gallium(II) sulfide (space group R-3m, rhombohedral), -2.4% (0001) biaxial strain | DFT (LDA) (remark: without LO-TO splitting) | highest Γ-point phonon frequency: 380 cm-1; vs experiment: GaS (3R rhombohedral R-3m): highest zone-centre phonon 362 cm⁻¹ (film, Raman)
PtSSe, ultrathin sheet | optB88-vdW (remark: doubtful) | WF: 4.97 eV
rhombohedral AlBiO$_{3}$ (space group R3c, rhombohedral), -2% (0001) biaxial strain | DFT-PBEsol | cell volume per atom: 10.8 Å^3/atom
Al2SeS, sheet, +1% biaxial strain in its plane | DFT (LDA) (remark: without LO-TO splitting) | highest Γ-point phonon frequency: 479 cm-1